Mn2 O3 (space group Pbca)
functional: r2SCAN+D4
Mn spin moment: 3.29 Bohr magnetons
measured: ordered moment 3.1 μB (for Mn, 2 K, neutron powder diffraction)

MnGeAs2 (space group I-42d)
functional: RPBE
Mn spin moment: 3.88 Bohr magnetons

Mn3 O8 Ta2 (space group I4_1/a)
functional: rVV10
Mn spin moment: 4.06 Bohr magnetons

Mn7SiO12 (space group I41/acd)
functional: RPBE
Mn spin moment: 3.98 Bohr magnetons

C14 ScMn2
functional: revTPSS
Mn spin moment: 1.73 Bohr magnetons

MnSO4 (space group Cmcm)
functional: r2SCAN+D4
Mn spin moment: 4.19 Bohr magnetons
measured: ordered moment 4.8 μB (for Mn, at 4.2 K, by neutron diffraction, on a polycrystal)

Mn2 Mo3 O8 (space group P6_3mc)
functional: revTPSS
Mn spin moment: 3.94 Bohr magnetons
Mo spin moment: 0.01 Bohr magnetons
measured: ordered moment 4.2 μB (for Mn, with the two Mn sites' moments constrained to be equal, at 2 K, by neutron diffraction, on a powder)

Br3 Cs1 Mn1 (space group P6_3/mmc)
functional: optB86b-vdW
Mn spin moment: 4.34 Bohr magnetons
measured: ordered moment 3.5 μB (CsNiCl3 type, for Mn, 4.5 K)

Cu2 In1 Mn1 (space group Fm-3m)
functional: SCAN
Mn spin moment: 3.99 Bohr magnetons

spinel MnFe2O4
functional: HSE06 hybrid DFT
Mn spin moment: 3.96 Bohr magnetons
Fe spin moment: 4.03 Bohr magnetons
measured: ordered moment 4.6 μB (spinel, powder, for Mn, 4.2 K, mean over tetrahedral A site, about 81% Mn, rest Fe, neutron diffraction), ordered moment 4.6 μB (spinel, for Fe, 4.2 K, octahedral B site, neutron diffraction)

half-Heusler MnNiSb (space group F-43m)
functional: r2SCAN+D3
Mn spin moment: 3.85 Bohr magnetons
Ni spin moment: 0.19 Bohr magnetons
measured: ordered moment 3.85 μB (for Mn, XMCD sum rules), ordered moment 0.19 μB (for Ni, 15 K, polarized neutron scattering)

Ba1 Mn1 O3 (space group P6_3mc)
functional: r2SCAN0
Mn spin moment: 2.60 Bohr magnetons
measured: Ba1 Mn1 O3 (hexagonal, P63/mmc): ordered moment 3 μB (for Mn, 1.8 K)

galaxite (MnAl2O4)
functional: vdW-DF3-opt2
Mn spin moment: 3.84 Bohr magnetons
measured: ordered moment 3.91 μB (cubic, for Mn, 4.2 K)

Br2 Mn1 (space group P-3m1)
functional: GGA-PBEsol
Mn spin moment: 4.33 Bohr magnetons
measured: ordered moment 5 μB (CdI2 type, for Mn)

columbite MnNb2O6
functional: HSEsol
Mn spin moment: 4.19 Bohr magnetons

cubic perovskite RbMnF3
functional: RPBE
Mn spin moment: 4.25 Bohr magnetons

thortveitite-type Mn2P2O7
functional: HSEsol
Mn spin moment: 4.23 Bohr magnetons

hauerite (MnS2)
functional: revTPSS
Mn spin moment: 4.05 Bohr magnetons
measured: ordered moment 5 μB (for Mn, 4.2 K)

wolframite-type MnMoO4
functional: RPBE
Mn spin moment: 3.93 Bohr magnetons

2-MnP4
functional: HSE06 hybrid DFT
Mn spin moment: 0.00 Bohr magnetons

Ba1 Mn2 P2 (space group I4/mmm)
functional: vdW-DF2
Mn spin moment: 3.17 Bohr magnetons
measured: ordered moment 4.2 μB (ThCr2Si2-type tetragonal, powder, for Mn, neutron diffraction)

full-Heusler Mn2VGa
functional: PBE+D3
Mn spin moment: 1.33 Bohr magnetons
V spin moment: 0.69 Bohr magnetons
measured: ordered moment -1.28 μB (for Mn, 295 K, neutron diffraction at room temperature), ordered moment 0.7 μB (for V, with roughly 8% anti-site disorder, at 6 K, by neutron diffraction)

mullite-type BiMn2O5
functional: GGA-PBEsol
Mn spin moment: 2.90 Bohr magnetons

chalcopyrite MnGeP2
functional: optB88-vdW
Mn spin moment: 3.41 Bohr magnetons